DFT (PBEsol) run on As2Li4Sr in R-3m, #166 finished: mean atomic volume = 18.8 Å^3/atom
OFR2 run on L1₁-ordered CuPt, (10-10) in-plane biaxial strain of +0.8% finished: mean atomic volume = 13.6 Å^3/atom
rVV10 run on AsGa3N2 in R32, #155 finished: mean atomic volume = 21.2 Å^3/atom
r2SCAN meta-GGA run on B4Zr3 in Immm, #71 finished: mean atomic volume = 12.1 Å^3/atom
rVV10 run on C8H32N4O16P4 in I-4, #82 finished: mean atomic volume = 8.9 Å^3/atom
DFT (PBEsol) run on GaMg2 in P-62c, #190, at p = 8 GPa finished: mean atomic volume = 17.3 Å^3/atom; vs measured: GaMg2 (P-62c) at ambient pressure: volume 20.15 Å³/atom (diffraction)
DFT (PBEsol) run on MgCu2GeSe4 in I-42m finished: mean atomic volume = 22.2 Å^3/atom
DFT (PBEsol) run on Al4NbPt2W2 in C222, #21, at p = 8 GPa finished: mean atomic volume = 14.8 Å^3/atom